Calculated properties

Q: What does DFT (LDA) give for Hg3ZnSTe3 [R3m]?
A: The K_0 is 51 GPa.

Q: What does G0W0+BSE give for ordered Sr0.5Ca0.5AlSiO4F [C2] (-0.75% biaxial strain in the (010) plane)?
A: The refractive index n at 589 nm with electron-hole interaction is 1.702.

Task: estimate the DFT-HSE06 result for AlTl2La3 [C2/m].
Answer: calculated E_gap 0.0 eV

Q: What does PBEsol+DMFT give for Ru2CuAl3 [Cmmm]?
A: The largest paramagnetic-state d-shell local moment at long times is 0.054 μ_B, the largest instantaneous d-shell moment m_inst is 1.352 μ_B and the mass enhancement factor is 1.077.

Q: What does r²SCAN+rVV10 give for IrKCs2H6 [Fm-3m] (remark: doubtful)?
A: The m_h* (harmonic average over directions) is 7.653 m0.

Q: What does MACE-MPA-0 (machine-learned potential) give for Au4Ru4MoTa3 [Imm2]?
A: The K_0 is 194 GPa.

Task: estimate the DFT-r2SCAN result for Y2Fe4Si3Ge [Amm2] (+1.2% biaxial strain in the (001) plane) (remark: without LO-TO splitting).
Answer: maximum zone-center phonon frequency (no LO-TO splitting) 423 cm-1

Q: What does SCAN+rVV10 give for ZnSrO2 [R-3m] (at 3 GPa)?
A: The cell volume per atom is 18 Å³ per atom.
In experiments on ZnSrO2 (Pnma) at ambient pressure, the volume is 13.90 Å³/atom (diffraction).

Task: estimate the GW (G₀W₀@r²SCAN) result for ordered Mg0.25Cd0.5Hg0.25S0.25Se0.75 [Pm].
Answer: calculated E_gap 1.5 eV

Task: estimate the rVV10 result for MoHfS3Te [P3m1] (at 4 GPa).
Answer: DOS near E_F (about ±0.2 eV) 0.678 states/eV per atom

Task: estimate the DFT-r2SCAN result for V2TaZrGe2 [P4mm].
Answer: cell volume per atom 16 Å³ per atom

Task: estimate the optPBE-vdW result for TaAgCs2Se4 [Fddd].
Answer: cell volume per atom 36 Å³ per atom